First-principles data

At the PBEsol level, monoclinic Sc2Ag2S3Se (C2) shows a cell volume per atom of 24.0 Å3/atom.

In the lab, VScO4 (I41/amd) shows an optical gap of 3.49 eV (77 K, lowest band of the luminescence excitation spectrum). According to GW (G0W0 from PBE), zircon-type VScO4 has a computed VBM–CBM gap of 4.57 eV.

According to PET-MAD-S 1.6+D3(BJ) (machine-learned potential), monoclinic magnesium lead iodide MgPb2I6 (C2/m) has a formation energy from the elements of -1.14 eV atom⁻¹.

At the HSE06 level, tetragonal ScRbF2BrCl (I4/mmm) shows a computed VBM–CBM gap of 5.61 eV.

At the LDA level, orthorhombic Ti2HfGeO8 (Imm2) (remark: doubtful: it includes the strain energy of another functional's geometry) shows a formation energy from the elements of -3.18 eV atom⁻¹.

At the r2SCAN level, tetragonal Sr-Ir-In compound SrIr2In2 (I4/mmm) shows an electronic density of states near the Fermi level (within about 0.2 eV) of 0.430 states/eV per atom, a free-carrier plasma energy averaged over all directions of 4.418 eV, a ħω_p,ab of 4.125 eV, a c-axis Drude plasma frequency of 4.953 eV, a ⟨ρλ⟩ (orientational average) of 17.16 10⁻¹⁶ Ω m² and an in-plane ρλ product of 19.51 10⁻¹⁶ Ω m².

According to vdW-DF-cx, orthorhombic Ag2ZnMgCs2Se4 (C222) has a cell volume per atom of 28.5 Å3/atom.

According to PET-OMAD-S (machine-learned potential), LuTi2Al4 (I4/mmm) has a formation energy from the elements of -0.39 eV atom⁻¹.

At the MACE-MPA-0 (machine-learned potential) level, trigonal Mg-La-Pt-Al compound MgLaPt2Al2 (P-3m1) (remark: without LO-TO splitting) shows a highest-frequency Γ mode without LO–TO splitting of 309 cm⁻¹.

At the SOGGA level, orthorhombic iridium aluminum sulfide IrAlS (Pmn2_1) shows a cell volume per atom of 15.8 Å3/atom.

At the PBEsol level, trigonal aluminum tungsten oxide Al2WO6 (P-31m) shows a minimum optical phonon frequency ω_min at the Γ point (imaginary modes negative) of 260.1 cm⁻¹, a mean high-frequency relative permittivity of 5.308, a lattice thermal conductivity at 300 K, averaged over x, y and z of 22.74 W/(m·K), a κ_L (⊥ c, 300 K) of 21.39 W/(m·K), a c-axis phonon thermal conductivity κ_ph at T = 300 K of 25.43 W/(m·K) and a κ_l,avg (300 K, no isotope scattering) of 22.97 W/(m·K).

At the PBEsol level, trigonal cesium potassium lithium telluride CsKLi2Te2 (P-3m1) shows a formation energy from the elements of -1.01 eV atom⁻¹.